At the DFT (PBE) level, SnGe$_3$ in P3m1 (+3% [1-100]/[0001] shear strain) shows a density of states within about 0.2 eV of the Fermi level of 0.086 states/eV per atom, an energy relative to the unstrained cell of 2.139 meV/atom and a shear stress of 0.847 GPa.

According to rev-vdW-DF2, ReWS$_4$ in P-6m2 has a density of states within about 0.2 eV of the Fermi level of 0.540 states/eV per atom, a spin polarisation near the Fermi level of 14.72 % and a largest spin moment on one atom of 0.407 μB.

According to DFT (PBE), Pb2BiAsS6 in C2/m has a density of states within about 0.2 eV of the Fermi level of 0.568 states/eV per atom.

At the DFT (PBEsol) level, Ga2Al2N3Sb in Pm (-2.25% biaxial strain in the (001) plane, other dimensions held) shows a density of states within about 0.2 eV of the Fermi level of 0.096 states/eV per atom, an energy relative to the unstrained cell of 14.31 meV/atom and a mean in-plane stress, positive in tension of -7.176 GPa.

According to DFT-LDA, a nanosheet of ordered Zr₀.₅Ti₀.₅PCl (+0.5% in-plane biaxial strain) (remark: doubtful) has a density of states within about 0.2 eV of the Fermi level of 0.126 states/eV per atom.

According to r2SCAN meta-GGA, VSi4C4Sn in P3m1 has a density of states within about 0.2 eV of the Fermi level of 0.273 states/eV per atom, a spin polarisation near the Fermi level of 24.55 % and a largest spin moment on one atom of 2.348 μB.

At the DFT (PBE) level, ReZnPb$_2$O$_6$ in Fm-3m (using the Ba$_2$ZnReO$_6$ cell parameters) shows a density of states within about 0.2 eV of the Fermi level of 0.405 states/eV per atom, a spin polarisation near the Fermi level of 44.28 % and a largest spin moment on one atom of 0.500 μB.

At the DFT (PBE) level, HfMoP$_2$ in P-3m1 (+3.6% axial strain in the [11-20] direction) shows a density of states within about 0.2 eV of the Fermi level of 0.447 states/eV per atom, an energy relative to the unstrained cell of 10.99 meV/atom and a uniaxial stress, positive in tension of 6.008 GPa.

At the WC level, BiCrSrCdSe$_6$ in F-43m shows a density of states within about 0.2 eV of the Fermi level of 0.892 states/eV per atom, a spin polarisation near the Fermi level of 27.17 % and a largest spin moment on one atom of 2.515 μB.

According to DFT (PBE), FeCo in Pm-3m has a density of states within about 0.2 eV of the Fermi level of 0.719 states/eV per atom, a spin polarisation near the Fermi level of -62.41 % and a largest spin moment on one atom of 2.749 μB. In experiments on it, the ordered moment is 2.9 μB (for Fe).

According to DFT (PBE), IrCo in Pm (-3% biaxial strain in the (010) plane, other dimensions held) has a density of states within about 0.2 eV of the Fermi level of 1.251 states/eV per atom, a spin polarisation near the Fermi level of -10.09 %, a largest spin moment on one atom of 1.509 μB, an energy relative to the unstrained cell of 48.20 meV/atom and a mean in-plane stress, positive in tension of -21.62 GPa.

At the WC level, Hg$_2$Na in Fd-3m (using the NaAg$_2$ cell parameters) (remark: doubtful) shows a density of states within about 0.2 eV of the Fermi level of 0.299 states/eV per atom.

According to rSCAN, dhcp Al in P63/mmc (at 6 GPa) has a density of states within about 0.2 eV of the Fermi level of 0.350 states/eV per atom and a mean Fermi velocity of 13.62 10⁵ m/s.

At the AM05 level, Nb$_4$ZrC$_2$N$_3$ in R-3m (5 GPa) shows a density of states within about 0.2 eV of the Fermi level of 0.415 states/eV per atom.

At the r2SCAN meta-GGA level, Cu$_2$ScPS$_2$ in I4/mmm (-3% axial strain in the [100] direction) shows a density of states within about 0.2 eV of the Fermi level of 0.696 states/eV per atom.

At the DFT-LDA level, Bi2SbGaTe6 in Cm (remark: doubtful) shows a density of states within about 0.2 eV of the Fermi level of 0.140 states/eV per atom.

At the DFT-LDA level, NiRu$_5$ in P-6m2 (using the Ru$_5$Rh cell parameters) shows a density of states within about 0.2 eV of the Fermi level of 0.983 states/eV per atom.

At the RPBE level, InAl$_3$ in I4/mmm (under biaxial strain of +2% in the (001) plane) shows a density of states within about 0.2 eV of the Fermi level of 0.433 states/eV per atom and a mean Fermi velocity of 13.21 10⁵ m/s.

At the r2SCAN meta-GGA level, NbMoS4 in P-6m2 shows a density of states within about 0.2 eV of the Fermi level of 0.440 states/eV per atom.

According to DFT (PBE), PbSi$_4$C$_4$Sn in P3m1 (using the GeSi$_4$C$_4$Sn cell parameters) has a density of states within about 0.2 eV of the Fermi level of 0.307 states/eV per atom.

According to DFT (PBEsol), Ga$_2$HfCo$_2$ in I4/mmm has a density of states within about 0.2 eV of the Fermi level of 0.529 states/eV per atom.

According to DFT (PBEsol), δ2-MoN (+4.5% [11-20]/[0001] shear strain) has a density of states within about 0.2 eV of the Fermi level of 0.471 states/eV per atom, a mean Fermi velocity of 6.802 10⁵ m/s, an energy relative to the unstrained cell of 18.49 meV/atom and a shear stress of 13.23 GPa.

At the DFT (PBE) level, NiPtTe$_2$ in P-3m1 (+1.5% axial strain in the [1-100] direction) shows a density of states within about 0.2 eV of the Fermi level of 0.646 states/eV per atom, an energy relative to the unstrained cell of 0.663 meV/atom and a uniaxial stress, positive in tension of 0.803 GPa.

At the DFT (PBE) level, Mg7V in Fm-3m (remark: not the ground state) shows a density of states within about 0.2 eV of the Fermi level of 0.751 states/eV per atom, a spin polarisation near the Fermi level of 9.48 % and a largest spin moment on one atom of 2.514 μB.

According to MS2, a free-standing 2D crystal of Bi$_2$FeSe$_4$ has a density of states within about 0.2 eV of the Fermi level of 0.396 states/eV per atom, a spin polarisation near the Fermi level of -73.34 % and a largest spin moment on one atom of 3.263 μB.

At the DFT (PBEsol) level, alpha-Ti (+4.5% axial strain along [11-20] at fixed cross-section) shows a density of states within about 0.2 eV of the Fermi level of 1.162 states/eV per atom, a mean Fermi velocity of 2.627 10⁵ m/s and a uniaxial stress, positive in tension of 6.724 GPa.

At the optB88-vdW level, Sn$_2$AuSb$_2$ in C2/c shows a density of states within about 0.2 eV of the Fermi level of 0.414 states/eV per atom.

According to DFT (PBE), RhGe in Pm-3m (+4.5% [110]/[001] shear strain) has a density of states within about 0.2 eV of the Fermi level of 1.194 states/eV per atom, a mean Fermi velocity of 3.357 10⁵ m/s, an energy relative to the unstrained cell of 3.300 meV/atom and a shear stress of 1.687 GPa.

According to PW91, Ni$_2$HfSi$_2$ in I4/mmm (+2% axial strain along [001] at fixed cross-section) has a density of states within about 0.2 eV of the Fermi level of 0.558 states/eV per atom.

At the vdW-DF2 level, NiFeB$_2$ in Amm2 (+0.75% [001]/[010] shear strain) shows a density of states within about 0.2 eV of the Fermi level of 0.374 states/eV per atom, a mean Fermi velocity of 3.578 10⁵ m/s, a spin polarisation near the Fermi level of 12.61 % and a largest spin moment on one atom of 1.186 μB.

According to DFT-LDA, CuCaP in P6$_3$/mmc (under biaxial strain of +1.5% in the (0001) plane) has a density of states within about 0.2 eV of the Fermi level of 0.057 states/eV per atom.

According to DFT (PBE), FeLaO$_3$ in R-3c (ferromagnetic) has a density of states within about 0.2 eV of the Fermi level of 0.476 states/eV per atom, a spin polarisation near the Fermi level of -61.35 % and a largest spin moment on one atom of 2.938 μB. Experimentally, FeLaO3 (orthorhombic perovskite, Pnma) has an ordered moment of 4.6 μB (for Fe).